| Crystal | Space group | System | experimental value | Functional | Result |
|---|---|---|---|---|---|
| WAs2 (tungsten arsenide) | C2/m | - | a = 9.085, b = 3.318, c = 7.69 Å (powder, X-ray diffraction, on the paper's own axes) | DFT (r2SCAN) | lattice constant a 9.077 Å; lattice constant b 3.349 Å; lattice constant c 7.713 Å |
| rutile O2Ru | - | - | a = 4.51, c = 3.11 Å (tetragonal), density 7.05 g/cm³ | DFT (r2SCAN) | lattice constant a 4.483 Å; lattice constant c 3.112 Å; density 7.064 g/cm³; mean distance to the nearest neighbour 1.936 Å; shortest distance between two atoms 1.936 Å |
| MoCrC2 (molybdenum chromium carbide) | P6_3/mmc | Nb_{Cr} center, 1 in 8 | - | DFT (PBEsol) | lattice constant a 2.835 Å; lattice constant c 10.87 Å; mean distance from the doped site to its 6 nearest neighbours 2.171 Å; change in volume per atom 2.222 % |
| intermetallic Zr3NiCu2Al3 | P31m | - | - | DFT (r2SCAN) | lattice constant a 6.521 Å; lattice constant c 3.973 Å |
| S2Si | P2_1/c | - | - | r2SCAN+D3(BJ) | lattice constant a 6.194 Å; lattice constant b 7.798 Å; lattice constant c 5.842 Å |
| intermetallic MoFe2Pt3 | P4/mmm | - | - | DFT (PBEsol) | lattice constant a 2.701 Å; lattice constant c 11.45 Å; density 15.76 g/cm³; mean distance to the nearest neighbour 2.672 Å; shortest distance between two atoms 2.653 Å |
| Sn7ZnO8 (tin zinc oxide) | Amm2 | Cu_{Sn} center (site 2 of 5), 1 in 14 | - | r2SCAN+D3(BJ) | lattice constant a 3.809 Å; lattice constant b 7.547 Å; lattice constant c 19.13 Å; mean distance from the doped site to its 4 nearest neighbours 1.939 Å; change in volume per atom 0.133 % |
| TaW2Mo8 | C2/m | - | - | DFT (r2SCAN) | lattice constant a 13.05 Å; lattice constant b 4.477 Å; lattice constant c 6.897 Å; density 12.52 g/cm³; mean distance to the nearest neighbour 2.721 Å; β of the conventional cell 120.0 ° |
| YPd6Sb (yttrium palladium antimonide) | P4/mmm | - | - | DFT (r2SCAN) | lattice constant a 5.710 Å; lattice constant c 4.098 Å |
| intermetallic NiAl5 | I4/mcm | Sn_{Al} center (10-fold site), 1 in 40 | - | DFT (r2SCAN) | lattice constant a 6.188 Å; lattice constant c 9.831 Å; mean distance from the doped site to its 10 nearest neighbours 2.774 Å; change in volume per atom 1.377 % |
| intermetallic Ca2LaIr | Pnma | - | - | DFT (PBEsol) | lattice constant a 7.533 Å; lattice constant b 9.570 Å; lattice constant c 6.501 Å; density 5.829 g/cm³; mean distance to the nearest neighbour 2.829 Å; shortest distance between two atoms 2.667 Å |
| C2Si5Sn3 | Cm | - | - | DFT (r2SCAN) | lattice constant a 13.66 Å; lattice constant b 3.290 Å; lattice constant c 10.04 Å |
| cubic double perovskite AlO6Sr2Ta | - | Fe_{Ta} center, 1 in 4 | - | hybrid DFT (HSE06) | lattice constant a 7.724 Å; mean distance from the doped site to its 6 nearest neighbours 1.863 Å; change in volume per atom -2.096 % |
| spinel Mg2O4V | - | - | a = 8.4 Å (spinel), density 3.66 g/cm³ (spinel, X-ray density) | DFT (r2SCAN) | lattice constant a 8.322 Å; density 3.770 g/cm³; mean distance to the nearest neighbour 1.891 Å; mean distance from Mg to its 6 nearest neighbours 2.071 Å |
| Ba2NCl | R-3m | Te substituting for Cl, 1 in 7 | - | DFT (r2SCAN) | lattice constant a 4.149 Å; lattice constant c 22.85 Å; mean distance from the doped site to its 6 nearest neighbours 3.392 Å; change in volume per atom 2.164 % |
| zincblende HgSe | F-43m | - | a = 6.085 Å (tiemannite, synthetic, X-ray diffraction) | DFT (r2SCAN) | lattice constant a 6.184 Å |